Computed values

compound  space group  system  theory  remark  atomic volume [Å³/atom]  experimental value
AlN  P63/mmc  +1.5% uniaxial strain along [11-20]  PBEsol  -  8.6  unstrained AlN (P63mc): volume = 10.43 Å³/atom (diffraction)
Ruddlesden-Popper MnSr₂O₄  -  -0.8% biaxial strain in the (001) plane  PBE  -  13.0  unstrained MnSr2O4 (I4/mmm): volume = 12.80 Å³/atom (diffraction)
TiSiC2  P63mc  -  AM05  -  11.5  -
Ga₂MgLi  P2/m  -  MACE-MPA-0 (machine-learned potential)  -  17.5  -
Al₃Cu₃Co  R3m  +2.4% biaxial strain in the (0001) plane  EAM (force field)  doubtful: it relaxed to a cell whose proportions differ from the given one's by over 8%  14.2  -
AsGa2AlP4  P-4m2  -  LDA  -  20.8  -
ZnB₁₂C₂  R-3m  -  PET-OMAD-S (machine-learned potential)  -  7.7  -
Ti₇HfSi₇Ge  Pm  +1.5% biaxial strain in the (001) plane  r2SCAN  -  15.5  -
RbNbO3  P4mm  -  PBE  -  17.0  RbNbO3 (P-1): volume = 17.27 Å³/atom (diffraction)
Bi₂LaO₄Cl  P4/mmm  -  MACE-MPA-0 (machine-learned potential)  -  18.5  -
YLaTe₆  Amm2  -0.5% biaxial strain in the (001) plane  PBE+D3(BJ)  -  29.8  -
Hf₂SrBaO₆  P4/mmm  P4/mmm order with 33% unlike pairs  PET-OMat-S (machine-learned potential)  -  14.5  -